Task: estimate the vdW-DF2 result for Ni3Sn2Bi (space group Cmcm) (remark: doubtful: it includes the strain energy of another functional's geometry).
Answer: E_f 0.20 eV/atom

Q: What does r2SCAN-L give for In3Nb5 (space group Cmmm)?
A: The DOS within ~0.2 eV of EF is 0.617 states/eV per atom.

Task: estimate the OFR2 result for NiCo3 (space group R-3m) (-1.5% biaxial strain in the (0001) plane).
Answer: net spin moment 1.41 Bohr magnetons per atom

Q: What does rSCAN give for C2H10N2OS3W (space group P21/c)?
A: The average electron effective mass is 2.83 m0.

Q: What does r2SCAN+D3(BJ) give for TiHf3Se5Te3 (space group P3m1) (+1.6% uniaxial strain along [1-100])?
A: The average volume per atom is 26.5 A^3/atom.

Q: What does GAM give for SnNiCo2 (space group P4/mmm)?
A: The bulk modulus B0 is 135 GPa.

Q: What does WC give for Pb2CuWO6 (space group C2/m) (remark: doubtful: it includes the strain energy of another functional's geometry)?
A: The E_f is -1.49 eV/atom.

Task: estimate the SCAN result for ZrAuP2 (space group P4/nmm) (on the lattice of CuZrP2).
Answer: DOS within ~0.2 eV of EF 0.314 states/eV per atom

Task: estimate the DFT (PBEsol) result for Cu6Fe2SnS8 (space group P-4m2) (remark: not the ground state).
Answer: DOS within ~0.4 eV of EF 0.460 states/eV per atom, degree of spin polarisation around EF 21.67 % and maximum atom-resolved spin moment 2.169 μB

Task: estimate the PET-OMAD-S+D3(BJ) (machine-learned potential) result for PbSnBeMgP4 (space group Ama2).
Answer: bulk modulus B0 65 GPa

Task: estimate the DFT-LDA result for MgZn3S2Se2 (space group Pmm2).
Answer: average volume per atom 21.0 A^3/atom

Task: estimate the DD-RSH-CAM result for krypton (space group P63/mmc) (at 1 GPa).
Answer: theoretical lowest direct bandgap 12.07 eV
In the lab, Kr (solid, Fm-3m) at ambient pressure shows a band gap of 11.61 eV.

Task: estimate the HSE06 hybrid DFT result for SnPd7 (space group Fm-3m).
Answer: DOS within ~0.2 eV of EF 0.597 states/eV per atom

Q: What does PET-OMat-S (machine-learned potential) give for Pd3Ni (space group P4/nmm)?
A: The arithmetic mean of the Voigt and Reuss shear moduli is 50.36 GPa, the Young's modulus (Voigt–Reuss–Hill average) is 137.3 GPa, the elastic constant C11 is 249.6 GPa, the elastic constant C12 is 103.6 GPa, the elastic constant C13 is 152.4 GPa and the elastic constant C33 is 190.8 GPa.

Task: estimate the r2SCAN meta-GGA result for Cu3Pt (space group P4/nmm).
Answer: E_f -0.05 eV/atom
Experiment gives Cu3Pt (Pm-3m) a formation enthalpy of -43.2 kJ/mol.

Task: estimate the HSE06 hybrid DFT result for Bi3Pd3Ba2 (space group Immm).
Answer: E_f -0.84 eV/atom